Task: estimate the LDA result for WMn2Sn (Fm-3m, cubic) ((001) biaxial strain, ε = +3.6%).
Answer: mean Fermi velocity 2.222 10⁵ m/s

Q: What does PET-MAD-S 1.6 (machine-learned potential) give for Ti2PtPdSi4 (Pm, monoclinic) (ε_[010] = -2%, uniaxial)?
A: The volume is 14.9 Å³/atom.

Task: estimate the LAK result for Ge7Se6Te (C2/m, monoclinic).
Answer: mean electron effective mass 0.27 m_e

Task: estimate the PBE+D3 result for Ag2CuSn (Pmn2_1, orthorhombic) (remark: doubtful: it includes the strain energy of another functional's geometry).
Answer: formation energy -0.04 eV/atom

Q: What does PBEsol give for HfTi3O8 (C222) (+3% biaxial strain in the (100) plane)?
A: The volume is 12.3 Å³/atom.

Task: estimate the HSE06 result for a sheet of GeSb2SeTe3 (+0.5% uniaxial strain along a shortest lattice vector).
Answer: calculated smallest direct gap 0.719 eV

Task: estimate the PBE+D3(BJ) result for VSn2S3Se3 (P3m1, trigonal) (biaxially strained by -3% in the (0001) plane, cell otherwise fixed).
Answer: mean distance to the nearest neighbour 2.542 Å, shortest distance from S to its first shell of neighbours 2.539 Å and longest distance from S to its first shell of neighbours 2.543 Å

Task: estimate the PBE result for rutile GeO2 (P42/mnm) (+1% uniaxial strain along [001]).
Answer: mean electron effective mass 0.17 m_e

Q: What does EAM (force field) give for Fe2Co5 (I4/mmm, tetragonal)?
A: The lowest optical phonon at the zone centre (negative if imaginary) is 87.64 cm⁻¹.

Task: estimate the PBE result for HfGe4SiN8 (C2/m) (-1.5% uniaxial strain along [001]).
Answer: mean electron effective mass 0.23 m_e

Q: What does PBE give for SnGe4SeTe4 (Cm) (-1% biaxial strain in the (010) plane)?
A: The hole mass (harmonic mean over directions) is 0.202 m_e.

Task: estimate the PBE result for La2RuVO6 (P4/mmm) (at 7.5 GPa).
Answer: change in volume -3.687 %

Q: What does SCAN give for PtCu3 (Pm-3m) (on the lattice of PtNi3)?
A: The density of states within about 0.2 eV of the Fermi level is 0.435 states/eV per atom.

Task: estimate the PBE result for Au4In7Bi (Amm2, orthorhombic) ((100) biaxial strain, ε = +0.8%).
Answer: lattice constant a 4.712 Å, lattice constant b 9.657 Å, lattice constant c 13.52 Å, density 9.717 g/cm³, mean distance to the nearest neighbour 2.889 Å and shortest distance from In to its first shell of neighbours 2.856 Å

Task: estimate the r²SCAN result for PbNb2O6 (R3, rhombohedral) ((0001) biaxial strain, ε = +1%).
Answer: volume 14.2 Å³/atom
In the lab, unstrained PbNb2O6 (R3m) shows a volume of 13.62 Å³/atom (diffraction).

Task: estimate the revPBE+D3(BJ) result for InGaO3 (R-3, rhombohedral) ((0001) biaxial strain, ε = -2.4%).
Answer: calculated band gap 2.06 eV
When unstrained InGaO3 (β-Ga2O3 type, C2/m) is measured, the band gap is 3.3 eV (approximate).

Task: estimate the PET-OMat-S (machine-learned potential) result for HfTi2VO8 (Cmmm, orthorhombic) ((010) biaxial strain, ε = +1.6%).
Answer: energy relative to the unstrained cell 9.588 meV/atom and mean in-plane stress, positive in tension 8.329 GPa

Task: estimate the r2SCAN+rVV10 result for Cd3MgCo2O6 (P31m, trigonal) (remark: not the ground state).
Answer: formation energy -1.39 eV/atom

Q: What does SevenNet-l3i5 (machine-learned potential) give for NiAl6 (R-3m) (-2.4% biaxial strain in the (0001) plane)?
A: The volume is 14.9 Å³/atom.

Task: estimate the PBE+SOC result for L12 NbZn3.
Answer: density of states within about 0.2 eV of the Fermi level 0.359 states/eV per atom and mean Fermi velocity 5.340 10⁵ m/s

Task: estimate the r²SCAN result for NiAs-type CrSb (P63/mmc) (at 15 GPa).
Answer: net magnetic moment 1.44 μB/atom

Task: estimate the PBEsol result for TiTaGeSi3 (C2, monoclinic) (pressurized to 1.5 GPa).
Answer: lattice constant a 4.804 Å, lattice constant b 8.292 Å, lattice constant c 4.935 Å, density 7.455 g/cm³, mean distance to the nearest neighbour 2.549 Å and shortest distance from Ta to its first shell of neighbours 2.583 Å

Q: What does PBE give for RuCoNiSi6 (P3m1, trigonal)?
A: The density of states within about 0.2 eV of the Fermi level is 0.371 states/eV per atom.

Task: estimate the SCAN result for LuYO3 (P6_3/mmc, hexagonal).
Answer: mean electron effective mass 0.40 m_e

Q: What does PBEsol give for V2AlC MAX phase (ε_[11-20] = -1.2%, uniaxial)?
A: The calculated band gap is 0.00 eV.
Measurements on unstrained V2AlC (MAX phase, P63/mmc) find a band gap of 0 eV (a metal, no gap).

Q: What does r²SCAN give for Mo2N (I4_1/amd, tetragonal) ((001) biaxial strain, ε = +2.4%)?
A: The density of states within about 0.2 eV of the Fermi level is 0.639 states/eV per atom, the energy relative to the unstrained cell is 20.11 meV/atom and the mean in-plane stress, positive in tension is 10.99 GPa.

Q: What does PBEsol give for GeSi3 (P-4m2) (remark: without LO-TO splitting)?
A: The highest zone-center phonon frequency is 486 cm-1.
Measurements on Si0.75Ge0.25 (diamond-type random alloy, Fd-3m) find a highest zone-centre phonon of 502 cm⁻¹ (film, 300 K, Raman scattering).

Task: estimate the PBEsol result for PdNiSi2 (Pmm2, orthorhombic).
Answer: formation energy -0.54 eV/atom

Task: estimate the SevenNet-l3i5 (machine-learned potential) result for D023 ZrAl3.
Answer: volume 17.5 Å³/atom
Experimentally, ZrAl3 (I4/mmm) has a volume of 17.26 Å³/atom (diffraction).

Q: What does LDA give for cubic SrTiO3 (Pm-3m, cubic)?
A: The volume is 11.5 Å³/atom.
In experiments on it, the volume is 11.91 Å³/atom (diffraction).

Task: estimate the PET-OMat-S (machine-learned potential) result for SnPb3 (Fm-3m, cubic).
Answer: lowest optical phonon at the zone centre (negative if imaginary) 52.21 cm⁻¹

Q: What does r2SCAN+D3(BJ) give for NbWMo2S8 (Imm2, orthorhombic) (biaxially strained by +1% in the (010) plane, cell otherwise fixed)?
A: The mean distance to the nearest neighbour is 2.416 Å, the shortest distance from S to its first shell of neighbours is 2.404 Å and the longest distance from S to its first shell of neighbours is 2.467 Å.